Calculated properties

* Be<sub>2</sub>C<sub>3</sub> in Pnnm: r²SCAN lattice constant a 4.753 angstrom, b 5.477 angstrom, c-axis lattice parameter 3.146 angstrom, mass per unit volume 2.192 g/cm^3, ⟨d<sub>NN</sub>⟩ 1.511 angstrom, shortest bond length from Be to its first coordination sphere 1.817 angstrom
* ZrTiGe<sub>2</sub>O<sub>8</sub> in Immm, pressure: 2.5 GPa: HSE lattice constant a 5.929 angstrom, b 6.401 angstrom, c-axis lattice parameter 6.529 angstrom, mass per unit volume 5.526 g/cm^3, ⟨d<sub>NN</sub>⟩ 1.914 angstrom, shortest bond length from O to its first coordination sphere 1.892 angstrom
* Ga2AlNP2 in I-4m2, -3.6% biaxial strain in the (001) plane: r²SCAN lattice constant a 3.517 angstrom, c-axis lattice parameter 15.89 angstrom, mass per unit volume 4.096 g/cm^3, ⟨d<sub>NN</sub>⟩ 2.166 angstrom, shortest bond length from N to its first coordination sphere 2.041 angstrom, maximum distance from N to its first-shell neighbors 2.041 angstrom
* SnGeSi<sub>6</sub> in P3m1: r²SCAN lattice constant a 3.945 angstrom, c-axis lattice parameter 13.10 angstrom, mass per unit volume 3.384 g/cm^3, ⟨d<sub>NN</sub>⟩ 2.396 angstrom
* wurtzite GaN in P63mc: r²SCAN lattice constant a 3.183 angstrom, c-axis lattice parameter 5.184 angstrom, mass per unit volume 6.114 g/cm^3, ⟨d<sub>NN</sub>⟩ 1.946 angstrom, shortest bond length from Ga to its first coordination sphere 1.946 angstrom, maximum distance from Ga to its first-shell neighbors 1.953 angstrom; vs experiment: a = 3.19, c = 5.19 Å (hexagonal), density = 6.1 g/cm³ (hexagonal, 293 K)
* SnGe6Si in P3m1, at 1.5 GPa: r²SCAN lattice constant a 4.036 angstrom, c-axis lattice parameter 13.26 angstrom, mass per unit volume 5.170 g/cm^3, ⟨d<sub>NN</sub>⟩ 2.455 angstrom, shortest bond length from Sn to its first coordination sphere 2.547 angstrom, maximum distance from Sn to its first-shell neighbors 2.592 angstrom
* SrZn<sub>2</sub>GaSi in I4mm: GGA-PBEsol lattice constant a 4.225 angstrom, c-axis lattice parameter 10.60 angstrom, mass per unit volume 5.549 g/cm^3, ⟨d<sub>NN</sub>⟩ 2.645 angstrom
* C<sub>4</sub>N<sub>6</sub> in Cmce, pressure: 2 GPa: r2SCAN+D3(BJ) lattice constant a 6.061 angstrom, b 8.448 angstrom, c-axis lattice parameter 9.391 angstrom, mass per unit volume 1.825 g/cm^3, ⟨d<sub>NN</sub>⟩ 1.249 angstrom, shortest bond length from C to its first coordination sphere 1.149 angstrom; vs experiment: C4N6 (Cmce): a = 6.675, b = 9.034, c = 9.428 Å (150 K, diffraction, on the paper's own axes)
* BaIrNiCu in R3m, under biaxial strain of +0.8% in the (0001) plane: r²SCAN lattice constant a 4.270 angstrom, c-axis lattice parameter 16.15 angstrom, mass per unit volume 8.825 g/cm^3, ⟨d<sub>NN</sub>⟩ 2.590 angstrom, shortest bond length from Ni to its first coordination sphere 2.471 angstrom, maximum distance from Ni to its first-shell neighbors 2.520 angstrom
* ScCoAgZn in Imm2: r²SCAN lattice constant a 4.459 angstrom, b 4.462 angstrom, c-axis lattice parameter 6.318 angstrom, mass per unit volume 7.323 g/cm^3, ⟨d<sub>NN</sub>⟩ 2.732 angstrom, mean bond length at the Co site for 8-fold coordination 2.733 angstrom
* Ca<sub>4</sub>Zn<sub>2</sub>SbAsBi<sub>2</sub> in Cm: r²SCAN lattice constant a 17.23 angstrom, b 4.496 angstrom, c-axis lattice parameter 7.119 angstrom, mass per unit volume 5.454 g/cm^3, ⟨d<sub>NN</sub>⟩ 2.868 angstrom, β (conventional cell) 90.19 deg
* Sc2Zr2FeRuCo2 in I4mm, +2.4% biaxial strain in the (001) plane: r²SCAN lattice constant a 4.600 angstrom, c-axis lattice parameter 12.41 angstrom, mass per unit volume 6.923 g/cm^3, ⟨d<sub>NN</sub>⟩ 2.757 angstrom, shortest bond length from Sc to its first coordination sphere 2.782 angstrom, maximum distance from Sc to its first-shell neighbors 3.252 angstrom
* Ga<sub>2</sub>Al<sub>5</sub>P<sub>4</sub>Sb<sub>3</sub> in R3m: r²SCAN lattice constant a 4.074 angstrom, c-axis lattice parameter 70.17 angstrom, mass per unit volume 3.771 g/cm^3, ⟨d<sub>NN</sub>⟩ 2.441 angstrom, shortest bond length from Sb to its first coordination sphere 2.566 angstrom, maximum distance from Sb to its first-shell neighbors 2.657 angstrom
* pyrochlore calcium pyrotantalate: r²SCAN lattice constant a 10.43 angstrom, mass per unit volume 6.483 g/cm^3, ⟨d<sub>NN</sub>⟩ 2.051 angstrom, shortest bond length from Ca to its first coordination sphere 2.259 angstrom, maximum distance from Ca to its first-shell neighbors 2.259 angstrom; vs experiment: a = 10.42 Å (pyrochlore)
* Ga<sub>3</sub>AlAs<sub>2</sub>Sb<sub>2</sub> in Pmm2: r²SCAN lattice constant a 4.181 angstrom, b 4.182 angstrom, c-axis lattice parameter 11.81 angstrom, mass per unit volume 5.063 g/cm^3, ⟨d<sub>NN</sub>⟩ 2.529 angstrom
* FeCu<sub>4</sub>S<sub>4</sub> in I-42m, +1% [001] uniaxial strain: r²SCAN lattice constant a 5.314 angstrom, c-axis lattice parameter 10.63 angstrom, mass per unit volume 4.847 g/cm^3, ⟨d<sub>NN</sub>⟩ 2.293 angstrom, shortest bond length from S to its first coordination sphere 2.286 angstrom, maximum distance from S to its first-shell neighbors 2.303 angstrom
* MnRu<sub>2</sub>Ga in R-3m: GGA-PBEsol lattice constant a 4.184 angstrom, c-axis lattice parameter 10.22 angstrom, mass per unit volume 10.51 g/cm^3, ⟨d<sub>NN</sub>⟩ 2.555 angstrom
* TiRuNiAl in F-43m: r²SCAN lattice constant a 5.959 angstrom, mass per unit volume 7.364 g/cm^3, ⟨d<sub>NN</sub>⟩ 2.580 angstrom
* CsNaHgF<sub>6</sub> in P312: r²SCAN lattice constant a 5.853 angstrom, c-axis lattice parameter 6.369 angstrom, mass per unit volume 4.134 g/cm^3, ⟨d<sub>NN</sub>⟩ 2.204 angstrom
* Nb3Se2Te4 in P3m1, at 1 GPa: r2SCAN+rVV10 lattice constant a 3.583 angstrom, c-axis lattice parameter 20.64 angstrom, mass per unit volume 6.852 g/cm^3, ⟨d<sub>NN</sub>⟩ 2.728 angstrom, shortest bond length from Te to its first coordination sphere 2.780 angstrom, maximum distance from Te to its first-shell neighbors 2.783 angstrom
* ZrSc<sub>2</sub>Pt<sub>3</sub>Pd<sub>3</sub>In<sub>3</sub> in Imm2, under biaxial strain of -1% in the (100) plane: r²SCAN lattice constant a 4.684 angstrom, b 13.78 angstrom, c-axis lattice parameter 6.487 angstrom, mass per unit volume 11.35 g/cm^3, ⟨d<sub>NN</sub>⟩ 2.798 angstrom, shortest bond length from Pt to its first coordination sphere 2.791 angstrom
* yavapaiite-type BaGeP2O8 in C2/m: HSE lattice constant a 8.055 angstrom, b 5.079 angstrom, c-axis lattice parameter 7.755 angstrom, mass per unit volume 4.199 g/cm^3, ⟨d<sub>NN</sub>⟩ 1.658 angstrom, β (conventional cell) 94.42 deg
* ZnTiO3 in Cmc21, +1.5% uniaxial strain along [010]: r²SCAN lattice constant a 3.014 angstrom, b 13.91 angstrom, c-axis lattice parameter 5.066 angstrom, mass per unit volume 5.042 g/cm^3, ⟨d<sub>NN</sub>⟩ 1.894 angstrom, shortest bond length from O to its first coordination sphere 1.849 angstrom; vs experiment: unstrained ZnTiO3 (R-3): density = 5.12 g/cm³ (298 K)
* φ-AgIn2 in I4/mcm, at 1 GPa: r²SCAN lattice constant a 6.820 angstrom, c-axis lattice parameter 5.701 angstrom, mass per unit volume 8.455 g/cm^3, ⟨d<sub>NN</sub>⟩ 2.915 angstrom, shortest bond length from In to its first coordination sphere 2.947 angstrom, maximum distance from In to its first-shell neighbors 2.989 angstrom; vs experiment: AgIn2 (CuAl2 type, I4/mcm) at ambient pressure: a = 6.883, c = 5.615 Å
* CuAgIn2S4 in I-4: HSE lattice constant a 5.707 angstrom, c-axis lattice parameter 11.35 angstrom, mass per unit volume 4.756 g/cm^3, ⟨d<sub>NN</sub>⟩ 2.413 angstrom
* BeGaAlTe<sub>4</sub> in I-4, under biaxial strain of -0.8% in the (001) plane: HSE lattice constant a 5.806 angstrom, c-axis lattice parameter 11.86 angstrom, mass per unit volume 5.119 g/cm^3, ⟨d<sub>NN</sub>⟩ 2.510 angstrom, shortest bond length from Te to its first coordination sphere 2.461 angstrom, maximum distance from Te to its first-shell neighbors 2.633 angstrom
* CuIn<sub>4</sub>AlTe<sub>8</sub> in P-42m: HSE lattice constant a 6.257 angstrom, c-axis lattice parameter 12.29 angstrom, mass per unit volume 5.419 g/cm^3, ⟨d<sub>NN</sub>⟩ 2.671 angstrom
* LaPbO<sub>2</sub>Br in I4mm, under biaxial strain of -1% in the (001) plane: r²SCAN lattice constant a 4.061 angstrom, c-axis lattice parameter 13.46 angstrom, mass per unit volume 6.855 g/cm^3, ⟨d<sub>NN</sub>⟩ 2.553 angstrom, shortest bond length from Pb to its first coordination sphere 2.366 angstrom, maximum distance from Pb to its first-shell neighbors 2.366 angstrom
* zinc-blende AlAs in F-43m, at 4.5 GPa: GGA-PBEsol lattice constant a 5.577 angstrom, mass per unit volume 3.901 g/cm^3, ⟨d<sub>NN</sub>⟩ 2.415 angstrom, shortest bond length from As to its first coordination sphere 2.415 angstrom, maximum distance from As to its first-shell neighbors 2.415 angstrom, volume strain ε<sub>V</sub> -5.381 %; vs experiment: AlAs (F-43m) at ambient pressure: density = 3.73 g/cm³ (300 K); AlAs (cubic, F-43m) at ambient pressure: a = 5.662 Å
* BeCN2 in I-4m2, at 2.5 GPa: HSE lattice constant a 2.947 angstrom, c-axis lattice parameter 8.532 angstrom, mass per unit volume 2.198 g/cm^3, ⟨d<sub>NN</sub>⟩ 1.347 angstrom, shortest bond length from Be to its first coordination sphere 1.735 angstrom, maximum distance from Be to its first-shell neighbors 1.735 angstrom
* RaAuSF in P4/nmm: r²SCAN lattice constant a 4.354 angstrom, c-axis lattice parameter 9.368 angstrom, mass per unit volume 8.863 g/cm^3, ⟨d<sub>NN</sub>⟩ 2.706 angstrom
* perovskite gadolinium scandium oxide, +3% [100] uniaxial strain: GGA-PBEsol lattice constant a 5.887 angstrom, b 7.815 angstrom, c-axis lattice parameter 5.400 angstrom, mass per unit volume 6.690 g/cm^3, ⟨d<sub>NN</sub>⟩ 2.118 angstrom, shortest bond length from Sc to its first coordination sphere 2.087 angstrom; vs experiment: GdScO3 (orthorhombic perovskite, Pnma): a = 5.481, c = 7.929 Å (Pbnm setting, on the paper's own axes); unstrained GdScO3 (perovskite, Pnma): density = 6.638 g/cm³ (from unit-cell volume)